According to r²SCAN, the (10-1) surface of CaW3O9 (P21/m) has a surface energy of 1.2 J/m^2.

According to r²SCAN, TiMn2B4 (Immm) has a shear modulus μ of 220 GPa and a modulus of elasticity in tension of 506 GPa.

At the r²SCAN+U level, FeO (P-1) shows an E_form of -1.4 eV atom⁻¹. As measured, FeO (Fm-3m) has a formation enthalpy of -271.9 kJ/mol (298 K).

According to r²SCAN+rVV10, YPd2In (Fm-3m) has a shear modulus μ of 36.6 GPa and a modulus of elasticity in tension of 99.6 GPa.

According to PBEsol+DMFT at 600 K, Ag5Cr2F12 (P-1) (double counting: following, bands: pbesol, kelvin: 600) has a proportion of states on the magnetic ions at that gap's poorer edge of 0.00 %.

According to r²SCAN, half-Heusler MnPtSb has a mean atomic volume of 20 Å³/atom. As measured, it has a volume of 19.86 Å³/atom (diffraction).

According to r²SCAN, Pt6Si5 (P21/m) has a mass density of 12.94 g cm⁻³, an energy above the convex hull of competing phases of -2 meV per atom, a cohesive energy (E_coh) of 5.93 eV atom⁻¹ and a density of states at the Fermi energy of 0.12 per eV per atom. In the lab, Pt6Si5 (P21/m) shows a density of 13.373 g/cm³ (X-ray).

According to r²SCAN, zincblende cadmium(II) selenide has a net spin moment of 0.0 Bohr magnetons per atom.

At the r²SCAN level, Mn3Pt (P6_3/mmc) shows a calculated band gap Eg of 0.0 eV. When Mn3Pt (cubic L1_2, Pm-3m) is measured, the band gap is 0 eV (metallic, no gap).

According to r²SCAN+U, AlTi2O5 (Cmcm) has a mean atomic volume of 11 Å³/atom.

According to r²SCAN, beta-dilithium sulfate has a shear modulus μ of 18 GPa and a modulus of elasticity in tension of 48 GPa.

At the r²SCAN level, Zn4Si2O7(OH)2·H2O (Imm2) shows a mass density of 3.48 g cm⁻³, an energy above the convex hull of competing phases of 14 meV per atom and a cohesive energy (E_coh) of 4.51 eV atom⁻¹. In experiments on Zn4Si2O7(OH)2·H2O (Imm2), the density is 3.482 g/cm³ (hemimorphite, 298 K, X-ray diffraction).